Task: estimate the AM05 result for HfTiMoCu intermetallic (space group #216).
Answer: formation energy -0.08 eV per atom

Q: What does HSE06 hybrid DFT give for InGa2BP4 (space group #160)?
A: The theoretical band gap is 0.90 eV.

Q: What does GGA-PBEsol give for vanadium phosphide (space group #109) (remark: without LO-TO splitting)?
A: The highest zone-center phonon is 410 cm⁻¹.

Task: estimate the r2SCAN meta-GGA result for YAu5 (space group P6/mmm).
Answer: volume 20.3 Å³ per atom

Q: What does r²SCAN+SOC give for Ge3Si6C (space group #160)?
A: The volume is 18.9 Å³ per atom.

Task: estimate the GGA-PBEsol result for Rb2CdF2I2 (space group #139).
Answer: formation energy -1.88 eV per atom

Task: estimate the HSE06 hybrid DFT result for BaAgI2Br (space group C2).
Answer: theoretical band gap 3.91 eV

Task: estimate the PET-OMat-S (machine-learned potential) result for Ti2CuZn (space group Cmmm).
Answer: volume 15.1 Å³ per atom

Q: What does r2SCAN meta-GGA give for BaSrAgBi (space group F-43m) (remark: doubtful: the gap is so narrow that the bands may be inverted)?
A: The hole mass (harmonic mean over directions) is 0.186 m_e.

Task: estimate the revTPSS result for geikielite (MgTiO3) (space group R-3) (remark: doubtful: it includes the strain energy of another functional's geometry).
Answer: formation energy -2.99 eV per atom
In experiments on MgTiO3 (R-3), the formation enthalpy is -1573.6 kJ/mol, or -3.2619 eV/atom.

Q: What does r2SCAN meta-GGA give for the tungsten germanide W3Ge4 (space group #139)?
A: The volume is 15.1 Å³ per atom.

Task: estimate the r2SCAN meta-GGA result for cesium hexachloroantimonate (space group #148) ((0001) in-plane biaxial strain of -2.4%).
Answer: lowest optical phonon at the zone centre (negative if imaginary) 49.22 cm⁻¹, mean electronic relative permittivity 2.980, long-wavelength refractive index (mean over directions) 1.726 and birefringence (extraordinary less ordinary index) 0.014

Task: estimate the PET-OMat-S (machine-learned potential) result for TaNb2CN2 (space group #38).
Answer: formation energy -0.91 eV per atom

Q: What does GGA-PBEsol give for the lithium potassium aluminum sulfide LiKAl2S4 (space group #82)?
A: The formation energy is -1.23 eV per atom.

Q: What does GGA-PBEsol give for Al4PSb3 (space group #121) (using the Al4AsSb3 cell parameters) (remark: without LO-TO splitting)?
A: The highest zone-center phonon is 371 cm⁻¹.

Task: estimate the r2SCAN meta-GGA result for Pb4ZnS2Te3 (space group #160) (remark: without LO-TO splitting).
Answer: highest zone-center phonon 220 cm⁻¹

Q: What does DFT-LDA give for the potassium silver oxide KAgO2 (space group #15)?
A: The highest zone-centre vibration of the computed cell is 601.9 cm⁻¹.

Q: What does MACE-MPA-0 (machine-learned potential) give for Pb6STe5 (space group #164)?
A: The formation energy is -0.44 eV per atom.

Q: What does r2SCAN meta-GGA give for SnN3Cl (space group P21/m) (remark: without LO-TO splitting)?
A: The highest zone-center phonon is 2135 cm⁻¹.

Q: What does optB86b-vdW give for the scandium aluminum nitride Sc2AlN (space group #194)?
A: The density of states within about 0.2 eV of the Fermi level is 0.561 states/eV per atom.

Task: estimate the r2SCAN meta-GGA result for Li2CaOSe (space group #123).
Answer: electron effective mass 0.41 electron masses

Q: What does optB88-vdW give for Cu2GeS3 (space group Imm2)?
A: The theoretical band gap is 0.00 eV.
In the lab, Cu2GeS3 (Cc) shows a band gap of 1.59 eV (exciton photoluminescence).

Task: estimate the HSE06 hybrid DFT result for the zirconium molybdenum sulfide Zr2MoS6 (space group #12).
Answer: magnetic moment 0.22 μB per atom

Task: estimate the HSE06 hybrid DFT result for gallium(III) telluride (space group #109).
Answer: theoretical band gap 1.71 eV
Experiment gives Ga2Te3 (sphalerite, F-43m) a band gap of 1.35 eV (298 K).